With r²SCAN, we obtain for cubic dicalcium nitride (Fd-3m) a mean atomic volume of 23.0 Å^3/atom. When Ca2N (R-3m) is measured, the volume is 24.02 Å³/atom (298 K, diffraction).
Calculations on monoclinic Ca2GaSbO6 (P21/c) with r²SCAN yield an ε_∞ (r2SCAN) of 3.93.
With PBE, we obtain for LiMg2Zr (P4/mmm) a total magnetic moment per atom of 0.00 μ_B/atom.
With r²SCAN+rVV10, we obtain for monoclinic palladium bismuth sulfide Pd3Bi2S2 (C2/m) a mean atomic volume of 20.8 Å^3/atom.
With derived from HSE06 and from the Bethe-Salpeter equation (on r²SCAN's bands), we obtain for hexagonal boron nitride (P-6m2) a photon energy hν of the first singlet exciton (lowest direct HSE06 bandgap minus its binding energy) of 4.97 eV.
With r²SCAN+rVV10, we obtain for tetragonal cesium niobium nitride CsNbN2 (I-42d) a mean atomic volume of 20.9 Å^3/atom.
With the Bethe-Salpeter equation (on r²SCAN's bands), we obtain for rhombohedral potassium cadmium bromide K2Cd3Br8 (R-3m) a total oscillator strength f_tot of the first bright exciton of 2.05 per nm³, an E(S_1) − E(T_1) of 164.3 meV, a first bright exciton's oscillator strength in its most strongly absorbed polarisation of 3.1 per nm³, an E_b^BSE (lowest singlet exciton) of 0.726 eV, an energy separation from S_1 to the first bright excitonic state of 231 meV and an energy difference ΔE between the first non-dark singlet state and the lowest singlet state of 231 meV.
Calculations on hexagonal copper rhenium nitride CuReN2 (P63/mmc) (ISPIN = 1) with r²SCAN yield a ΔH_f of -0.17 eV/atom.
With r²SCAN+rVV10, we obtain for rhombohedral potassium copper phosphide K3Cu3P2 (R-3m) a mean refractive index change per unit pressure of 44.56 10⁻³ per GPa, a maximum stress-optic coefficient of 103.8 per TPa, a maximum acousto-optic figure of merit M_2 for longitudinal waves of 188.89 10⁻¹⁵ s³/kg and a maximum Brillouin figure of merit n⁷p²/(ρv) of 1785.1 10⁻⁹ m² s/kg.
Calculations on antifluorite Mg2Ge (Fm-3m) with r²SCAN+rVV10 yield a ΔH_f of -0.35 eV/atom. When it is measured, the formation enthalpy is -115.2 kJ/mol (cubic, 298 K).
With r²SCAN+rVV10, we obtain for rhombohedral yttrium gold selenide YAuSe2 (R-3m) a calculated bandgap of 1.63 eV.
With r²SCAN, we obtain for monoclinic AlB2P3O12 (C2) (remark: without LO-TO splitting) a highest-frequency Γ mode without LO–TO splitting of 1265 cm-1.
Calculations on cubic intermetallic LiMg (Fd-3m) with r²SCAN yield a mean atomic volume of 21.2 Å^3/atom.
Calculations on body-centered tetragonal zinc oxide (carriers: electrons) with a model fitted to full electron-phonon transport (PBEsol, on bands fitted to HSE06's) yield a peak directionally averaged thermoelectric power factor for electrons, predicted by a model fit to full matrix elements of 5.8 μW/(cm K²).
Calculations on orthorhombic BSeF (Amm2) with r²SCAN+rVV10 yield a calculated E_P at the smallest direct gap of 2.82 eV.
With HSE06+TS (on r²SCAN+rVV10's structures), we obtain for alpha-zirconium nitride iodide (Pmmn) (scheme: MBD-FI, parts: layers) a HSE06+TS exfoliation energy of 20.4 meV/Å^2.
With an independent-particle absorption spectrum (r²SCAN+rVV10, shifted to HSE06's gap), we obtain for zinc-blende aluminum antimonide a theoretical maximum solar cell efficiency for a film 100 nm thick of 6.4 %, an optical anisotropy Δn (589 nm) of 0.000, a n at 589 nm of 3.69 and a calculated absorption onset offset E_onset − E_g of 0.61 eV. In the lab, it shows a refractive index of 3.4 (approximate).
With r²SCAN+rVV10, we obtain for NaAgTe (Pnma) a total magnetic moment per atom of 0.00 μ_B/atom.
With r²SCAN, we obtain for cubic potassium scandium rhenium oxide K2ScReO6 (Fm-3m) (remark: without LO-TO splitting) a highest-frequency Γ mode without LO–TO splitting of 894 cm-1.
With r²SCAN, we obtain for tetragonal intermetallic SrAg4In2 (I4/mmm) a mean atomic volume of 21.8 Å^3/atom.
With HSE06, we obtain for La4PoO4Se (P4/mmm) a calculated minimum direct band gap of 2.41 eV.
With r²SCAN, we obtain for CaLuNi (Pmmn) a ΔH_f of -0.27 eV/atom.
With r²SCAN, of the electrons alone, at long wavelengths, we obtain for rhombohedral potassium metaborate (R-3c) a birefringence of 0.102 and an optical index n of 1.534. Experiment gives it a refractive index of 1.45 (hexagonal, at 589 nm, along c).
With r²SCAN+rVV10, we obtain for tetragonal sodium copper tantalum selenide NaCu2TaSe4 (P-42m) a ΔH_f of -0.72 eV/atom.
Calculations on tetragonal platinum hydride Pt2H (P-4m2) with r²SCAN+rVV10 yield a total magnetic moment per atom of 0.00 μ_B/atom.
With PBE, we obtain for cubic intermetallic BaIn3 (Pm-3m) a mean atomic volume of 31.8 Å^3/atom.
Calculations on hexagonal thorium iridium antimonide ThIrSb (P63mc) with r²SCAN yield a mean atomic volume of 24.1 Å^3/atom.
With r²SCAN, we obtain for RbIO3 (R3m) a ΔH_f of -1.01 eV/atom.
Calculations on monoclinic sodium tellurite (Cm) with r²SCAN yield a ΔH_f of -1.57 eV/atom. Experimentally, Na2TeO3 (P21/c) has a formation enthalpy of -1003 kJ/mol.
Calculations on chalcopyrite copper iron selenide with r²SCAN yield a DOS effective mass of electrons m_de of 2.14 m₀, a minimum directional electron effective mass of 1.72 m₀, a maximum directional electron effective mass of 1.97 m₀, an energy of the next band above the CBM at the same k-point, relative to the CBM of 0.17 eV, a hole DOS mass of 1.37 m₀ and a hole effective mass in the lightest direction of 0.67 m₀.
Calculations on trigonal osmium platinum boride Os2PtB (P-3m1) with r²SCAN yield a ΔH_f of -0.06 eV/atom.
Calculations on NaSrP (P63/mmc) with r²SCAN+rVV10 yield a total magnetic moment per atom of 0.00 μ_B/atom.